Simulation summary

With r2SCAN+rVV10, we obtain for In2B2Al3Sb7 (R3m, no. 160) a computed band gap Eg of 0.0 eV.
Calculations on CdAlInS2Te2 (C2) with HSE06@PBE yield a computed band gap Eg of 1.9 eV.
Calculations on RbCuGaF6 (P312, no. 149) with HSE06 yield a computed band gap Eg of 0.0 eV.
With HISS, we obtain for Ru2FeAl (Fm-3m, no. 225) (+1.6% biaxial strain in the (110) plane, other dimensions held) (remark: not the ground state) a computed band gap Eg of 0.0 eV.
With HISS, we obtain for NbAl8 (I4/mmm, no. 139) a computed band gap Eg of 0.0 eV.
Calculations on Cu2In3Sb2 (C2/m, no. 12) with PBEsol yield a computed band gap Eg of 0.0 eV.
Calculations on Sn2ZrS4Te2 (P-3m1, no. 164) with HSE12s yield a computed band gap Eg of 0.0 eV.
With LDA, we obtain for AlBN2 (P-4m2) (+3% biaxial strain in the (110) plane) a computed band gap Eg of 2.3 eV.
Calculations on Pd3Au2Ga2 (C2/m, no. 12) (-3% uniaxial strain along [001], other dimensions held) with HSE12s yield a computed band gap Eg of 0.0 eV.
Calculations on ordered Mg5N2Se0.5S1.5 (P1, no. 1) with HSE06 yield a computed band gap Eg of 2.3 eV.
With rev-vdW-DF2, we obtain for CH6F6N3Bi (R-3m, no. 166) a computed band gap Eg of 0.9 eV.
With LDA, we obtain for BiSb5Te9 (P3m1, no. 156) (remark: doubtful: the gap is so narrow that the bands may be crossed or inverted) a computed band gap Eg of 0.1 eV.
With r2SCAN, we obtain for ordered Sn0.5Ge0.5O2 (Cm, no. 8) a computed band gap Eg of 1.9 eV.
Calculations on Mg3MnO4 (Pmmm, no. 47) with HSE06 yield a computed band gap Eg of 3.9 eV.
With vdW-DF-cx, we obtain for SbOBr (antimony oxybromide) (P4/nmm, no. 129) (+1.5% biaxial strain in the (001) plane) (remark: doubtful: it relaxed to a cell whose proportions differ from the given one's by over 8%) a computed band gap Eg of 1.2 eV.
Calculations on ordered Hf0.25Zr1.75BN (Cm, no. 8) with r2SCAN yield a computed band gap Eg of 0.0 eV.
Calculations on ScP (scandium phosphide) (P-6m2, no. 187) with AM05 yield a computed band gap Eg of 0.0 eV. Experiment gives ScP (Fm-3m) a band gap of 1.1 eV (p to d gap).
Calculations on YNiIn (P-62m) (+3% biaxial strain in the (10-10) plane, other dimensions held) with PBEsol yield a computed band gap Eg of 0.0 eV.
With PBEsol+D3, we obtain for CaCdOS (P63mc) (+1.5% uniaxial strain along [0001], other dimensions held) a computed band gap Eg of 1.5 eV.
Calculations on 1T-PdSe2 (P-3m1) (+2% uniaxial strain along [1-100], other dimensions held) with r2SCAN yield a computed band gap Eg of 0.0 eV. In experiments on unstrained PdSe2 (Pbca), the band gap is 0.4 eV (powder, resistivity).
Calculations on C3H6N10O3 (P1, no. 1) (at 6 GPa) with DD-r2SCANH yield a computed band gap Eg of 2.9 eV.
With HSE06, we obtain for ordered Sc0.5In0.25Ga0.25N (Pm, no. 6) a computed band gap Eg of 2.5 eV.
Calculations on ScIrCoGe (F-43m, no. 216) (at 15 GPa) with MS-B86bl yield a computed band gap Eg of 0.0 eV.
With TASK, we obtain for NaTaO2 (R3m, no. 160) a computed band gap Eg of 2.4 eV.